* ZrTiO4 (space group Pmn21), +2% biaxial strain in the (001) plane: DFT-PBEsol ΔE vs. the undeformed cell 4.166 meV per atom, average of the two in-plane principal stresses (tension taken as positive) 1.855 GPa
* CaFe2S4 (space group Imma), in the unit cell of CaFe2Se4: DFT-PBE mean nearest-neighbour distance 2.398 Å, mean S-site bond distance (CN = 4) 2.541 Å
* SnGeRhVTe6, 2D form: optB86b-vdW computed band gap Eg 0.00 eV
* V4CN3 (space group P3m1), under an applied pressure of 4.5 GPa: rSCAN computed band gap Eg 0.00 eV
* double perovskite LiSr2ReO6 (space group Fm-3m), +1% [111] uniaxial strain: DFT (r2SCAN) ΔE vs. the undeformed cell 0.669 meV per atom, σ (uniaxial, tension positive) 1.764 GPa
* MgCd3Zn2S6 (space group P3m1), (0001) biaxial strain, ε = -2%: PET-OMat-S+D3(BJ) (machine-learned potential) V/N 22.2 Å³/atom
* Zn4Se2TeS (space group Amm2): SevenNet-0 (machine-learned potential) total energy with respect to the I-42m-ordered phase 12.27 meV per atom
* HCoSe2 (space group Cmcm): PET-OMat-S (machine-learned potential) (remark: without LO-TO splitting) ω_max(Γ) 990 cm⁻¹
* NaRuO2 (space group R-3m), -4.5% [0001] uniaxial strain: DFT-PBE V/N 11.0 Å³/atom [lab value: unstrained NaRuO2 (R-3m): volume 10.84 Å³/atom (diffraction)]
* K5ClBr4 (space group I4/mmm): SevenNet-l3i5 (machine-learned potential) formation energy -1.88 eV per atom
* GePb3C3Sn (space group Pmm2): SevenNet-l3i5 (machine-learned potential) formation energy 1.06 eV per atom
* Mg2CdZn3O6 (space group Cm), -2.25% [001] uniaxial strain: MACE-MPA-0+D3(BJ) (machine-learned potential) V/N 12.6 Å³/atom
* Ge2Si (space group C2/m): Tersoff (force field) V/N 21.7 Å³/atom
* TlMnF3 (space group Pm-3m), +0.75% uniaxial strain along [001]: DFT-PBE largest local magnetic moment (spin contribution) 4.409 Bohr magnetons, ΔE vs. the undeformed cell 0.085 meV per atom, σ (uniaxial, tension positive) 0.528 GPa [lab value: unstrained TlMnF3 (Pm-3m): ordered moment 4.9 μB (for Mn, neutron powder diffraction)]
* ScInSi2O7 (space group C2), -1% biaxial strain in the (010) plane: DFT-PBEsol computed band gap Eg 3.60 eV
* Ti2SSe3, 2D form: DFT-PBE (remark: doubtful: it includes the strain energy of another functional's geometry) formation energy -1.16 eV per atom
* In2Ga3Al3N8 (space group Cm), +1.5% uniaxial strain along [001]: DFT-PBE (remark: doubtful: the differences between the cells may be largely numerical noise or rounding) directionally averaged hole effective mass (harmonic mean) 0.524 mₑ
* Na2Zn (space group I4/mcm), in the unit cell of Na2Au: WC (remark: doubtful) D(E) averaged from about 0.2 eV below to about 0.2 eV above EF 0.401 states/eV per atom
* SrAl2TiO6 (space group I-42m): DFT-PBEsol directionally averaged hole effective mass (harmonic mean) 1.009 mₑ
* alpha-CsCl, (111) biaxial strain, ε = +1.5%: DFT (r2SCAN) computed minimum vertical band gap 5.887 eV [lab value: unstrained CsCl (Pm-3m): band gap 8.1 eV]
* Li4TiO4 (space group Cmcm), -1% [001] uniaxial strain: DFT-PBE V/N 10.1 Å³/atom
* BaFe2TiO6 (space group R3), -1% uniaxial strain along [0001]: DFT-PBEsol computed minimum vertical band gap 0.739 eV
* layered LiCoO2 (space group R-3m), +1.5% uniaxial strain along [0001]: DFT-PBE ΔE vs. the undeformed cell 0.949 meV per atom, σ (uniaxial, tension positive) 2.925 GPa
* TaB (space group Fm-3m): DFT (r2SCAN) D(E) averaged from about 0.2 eV below to about 0.2 eV above EF 0.167 states/eV per atom, mean magnitude of the group velocity on the Fermi surface 6.290 10⁵ m/s
* Li2N3 (space group C2/m): DFT (LDA) V/N 8.5 Å³/atom
* layered perovskite Sr2MoO4 (space group I4/mmm), -1.2% [110] uniaxial strain: PET-MAD-S 1.6 (machine-learned potential) V/N 14.0 Å³/atom
* Cu2GaAlO4 (space group P-3m1), +1.2% biaxial strain in the (0001) plane: DFT-PBEsol V/N 10.6 Å³/atom
* HfZrGeSnO8 (space group I-4): SevenNet-0+D3(BJ) (machine-learned potential) (remark: doubtful: the cell is unstable against strain in DFT) elastic tensor component C11 173.0 GPa, elastic tensor component C12 359.9 GPa, elastic tensor component C13 126.6 GPa, elastic tensor component C33 306.1 GPa, elastic tensor component C44 17.71 GPa
* GaAlSb2 (space group P-4m2): DFT-PBEsol (remark: without LO-TO splitting) ω_max(Γ) 325 cm⁻¹
* β-GaSe (space group P6_3/mmc), under biaxial strain of +1.6% in the (0001) plane, other dimensions fixed: PET-OMat-S+D3(BJ) (machine-learned potential) lowest optical phonon frequency at Γ (imaginary shown as negative) 17.36 cm⁻¹
* BiSbTe3, 2D form, in-plane uniaxial ε = -0.75%, ⊥ shortest lattice translation: DFT (LDA) IP 4.54 eV
* SbScSeTe2 (space group R3m): DFT (LDA) V/N 27.4 Å³/atom